Computed values

Within BLYP, α-tantalum is found to have a volume of 18.9 Å³ per atom. In the lab, it shows a volume of 18.01 Å³/atom (diffraction).
Within PBE+D3, HgSb4S8 in C2/c is found to have an energy of formation of -0.29 eV per atom.
Within vdW-DF2, rock salt ytterbium monoselenide is found to have an energy of formation of -1.93 eV per atom. Experimentally, it has a formation enthalpy of -443.9 kJ/mol, or -2.3004 eV/atom (298 K).
Ba₆Al₄(B₆O₁₃)(B₆O₁₄)(BO₃)₂ in P1̄ was studied in r²SCAN, where its energy of formation equals -2.96 eV per atom.